First-principles data

Compound & Space group & Case & Functional & Remark & Result & measured \\
\hline
orthorhombic WO₃ (tungstic oxide) & Pbcm, No. 57 & - & WC & - & volume per atom 13.9 Å^3/atom & WO3 (P21/c): volume = 13.24 Å³/atom (diffraction) \\
LuAuGe & P63mc & +2% uniaxial strain along [1-100] & PET-OMAD-S (machine-learned potential) & - & strain-induced change in total energy 2.349 meV/atom; axial stress under uniaxial loading (tensile positive) 1.916 GPa & - \\
orthorhombic InGaO₃ & Cmc2₁, No. 36 & +1.5% strain applied along the [100] axis & DFT (LDA) & - & calculated direct gap E_g,dir 1.556 eV & unstrained InGaO3 (β-Ga2O3 type, C2/m): band gap = 3.3 eV (approximate) \\
tetragonal Ta₃W₂Cu & P4/mmm, No. 123 & - & DFT (r2SCAN) & without LO-TO splitting & highest optical phonon frequency at Γ 191 cm^-1 & - \\
monoclinic ordered Rb₂PdSe₀.₅S₁.₅ & Cm, No. 8 & - & DFT-PBEsol & - & volume per atom 26.4 Å^3/atom & - \\
In2Se & P-3m1 & -1.5% biaxial strain in the (11-20) plane & HSEsol & - & lowest q = 0 optical phonon frequency ν_opt (minus sign if imaginary) 83.26 cm^-1 & - \\
Ta2WO8 & Cm & - & DFT-PBEsol & - & lowest q = 0 optical phonon frequency ν_opt (minus sign if imaginary) -160.6 cm^-1; orientationally averaged electronic relative permittivity ε_r,∞ 5.738; isotropically averaged refractive index n(λ → ∞) 2.396 & - \\
rhombohedral SrCO₃ (strontium carbonate) & R3m, No. 160 & - & SevenNet-0 (machine-learned potential) & - & elastic modulus C44 19.54 GPa; isotropic Poisson ratio (VRH) 0.263; longitudinal acoustic velocity (polycrystalline average) 4.824 km s⁻¹; polycrystalline transverse sound velocity 2.736 km s⁻¹; θ_D from the mean sound velocity 380.9 K & SrCO3 (Pnma): longitudinal speed of sound = 5.3 km/s (isotropic average from Brillouin elastic constants), transverse speed of sound = 2.8 km/s (isotropic average from Brillouin elastic constants) \\